First-principles data

EAM (force field) predicts that tetrataenite (FeNi) (biaxially strained by -2% in the (001) plane) has an average volume per atom of 10.2 Å^3/atom. Experimentally, unstrained FeNi (P4/mmm) has a volume of 11.49 Å³/atom (diffraction). PBE predicts that ordered Sn0.5Ge0.5 (P63/mmc) has an average volume per atom of 25.0 Å^3/atom. MACE-MPA-0 (machine-learned potential) gives Ni3Ag3Sn2 intermetallic (P4mm) (under an applied pressure of 4 GPa) an average volume per atom of 15.5 Å^3/atom. revPBE predicts that the lead strontium ruthenium oxide PbSrRu2O6 (Amm2) has an average volume per atom of 12.8 Å^3/atom. GFN1-xTB (tight binding) gives In3P2As (C222) (+1.5% uniaxial strain along [010]) an average volume per atom of 27.1 Å^3/atom. PET-MAD-S 1.6+D3(BJ) (machine-learned potential) predicts that Sr2SeSO2 (Cc) (biaxially strained by +3% in the (001) plane) has an average volume per atom of 22.0 Å^3/atom. MS2 predicts that delafossite AgLuO2 has an average volume per atom of 15.5 Å^3/atom. PBE predicts that ordered SnSi1.5Ge1.5C (R3m) has an average volume per atom of 20.0 Å^3/atom.